DFT results

When SrCaAl2Si2O8F2 in C2, no. 5 ((010) in-plane biaxial strain of -0.75%) is calculated with evGW0@r2SCAN, the theoretical direct gap E_g,dir is 8.467 eV. When Ca2FeO2F2 in I4/mmm is calculated with PET-OMat-S (machine-learned potential) (remark: without LO-TO splitting), the highest phonon wavenumber at q = 0 (without LO–TO splitting) is 586 cm-1. When In4NP2As in P3m1, no. 156 is calculated with PET-MAD-S 1.6 (machine-learned potential) (remark: without LO-TO splitting), the highest phonon wavenumber at q = 0 (without LO–TO splitting) is 521 cm-1. When CdInAlSe3Te in P1 (+2.4% uniaxial strain along [100]) is calculated with DFT (PBEsol), the min. optical phonon freq. at Γ (imag. as negative) is 53.66 cm-1. When PbGe4SeTe4 in I4/mmm, no. 139 is calculated with HLE17, the electron band mass is 0.11 m_0. We ran PET-OMat-S (machine-learned potential) on ZnSe in R3m, no. 160 ((0001) in-plane biaxial strain of +1%) (remark: without LO-TO splitting) and found that its highest phonon wavenumber at q = 0 (without LO–TO splitting) is 223 cm-1. When unstrained ZnSe (zinc blende, F-43m) is measured, the highest zone-centre phonon is 205 cm⁻¹ (powder, 300 K, Raman scattering). When Cs4Zn2SnSi in Amm2, no. 38 is calculated with DFT (r2SCAN), the cell volume per atom is 41.0 Å^3/atom. We ran BEEF-vdW on NiGe in P63/mmc, no. 194 (at the lattice parameters of NiSn) and found that its min. optical phonon freq. at Γ (imag. as negative) is 72.00 cm-1. When Y2MnRe3Al4C2 in Fmmm, no. 69 (at the lattice parameters of Y2MnFe3Al4C2) is calculated with DFT (PBEsol) (remark: without LO-TO splitting), the highest phonon wavenumber at q = 0 (without LO–TO splitting) is 1094 cm-1. When GeC in P42/mnm, no. 136 (at the lattice parameters of SiC) is calculated with HSE06+BSE, the refractive index n at 589 nm with electron-hole interaction is 2.735. We ran HSE06+D3 on Hf2ZrSSe5 in Cm, no. 8 and found that its mean Zr–neighbor distance (6 nearest neighbors) is 2.660 Å and its mean Hf–neighbor distance (6 nearest neighbors) is 2.639 Å. When RbNaS in P4/nmm, no. 129 (-1% [001] uniaxial strain) is calculated with DFT (PBEsol), the min. optical phonon freq. at Γ (imag. as negative) is 65.25 cm-1, the average κ_L at 300 K is 1.538 W/(m K), the lattice thermal conductivity perpendicular to the c axis at 300 K is 1.647 W/(m K), the lattice thermal conductivity κ_L along c at 300 K is 1.321 W/(m K) and the Tr(κ_L)/3 at 300 K with zero isotopic mass variance is 1.542 W/(m K). We ran DFT (r2SCAN) on NbRh2Al in P4/mmm (remark: without LO-TO splitting) and found that its highest phonon wavenumber at q = 0 (without LO–TO splitting) is 340 cm-1. We ran PBEsol+SOC on rhombohedral LaFeO3 in R-3c, no. 167 ((0001) in-plane biaxial strain of -1.2%) and found that its density of states N(E) averaged over approximately E_F ± 0.2 eV is 0.643 states/eV per atom, its largest local magnetic moment (spin contribution) is 2.969 μ_B and its maximum magnitude of the site-projected orbital moment is 0.068 μ_B. Measurements on unstrained LaFeO3 (Pnma) find an ordered moment of 3.77 μB (powder, for Fe, time-of-flight neutron diffraction). When SrMgBiH in P4/nmm, no. 129 is calculated with DFT (LDA) (remark: without LO-TO splitting), the highest phonon wavenumber at q = 0 (without LO–TO splitting) is 806 cm-1. We ran DFT (PBEsol) on NbW2Mo2C5 in P3m1 and found that its ρ(300 K) is 20.0 micro-ohm cm. When SrH4O2BrCl in Cm, no. 8 is calculated with hybrid DFT (HSE06) (remark: doubtful: it relaxed to a cell whose proportions differ from the given one's by over 8%), the electron band mass is 0.46 m_0. We ran hybrid DFT (HSE06) on NbIr2Al in Fm-3m, no. 225 and found that its theoretical band gap E_g is 0.00 eV. We ran PET-MAD-S 1.6 (machine-learned potential) on MgLiCuZn in F-43m, no. 216 and found that its cell volume per atom is 15.0 Å^3/atom. We ran DFT (PBEsol) on Ta3Nb5Au2 in Amm2 (at 2 GPa) (remark: without LO-TO splitting) and found that its highest phonon wavenumber at q = 0 (without LO–TO splitting) is 226 cm-1. We ran r2SCAN+rVV10+SOC on PbCaS2 in R-3m and found that its E_f is -1.55 eV/atom. When ScZnIn in F-43m, no. 216 is calculated with DFT (r2SCAN) (remark: doubtful), the ρ(300 K) is 34.8 micro-ohm cm. When GaAl2P3 in P3m1, no. 156 ((0001) in-plane biaxial strain of -1.2%) is calculated with DFT (r2SCAN), the lattice strain Δd/d_0 of the (0001) planes is 0.601 %. We ran hybrid DFT (HSE06) on cubic ReO3 (at p = 12 GPa) and found that its min. optical phonon freq. at Γ (imag. as negative) is 390.0 cm-1.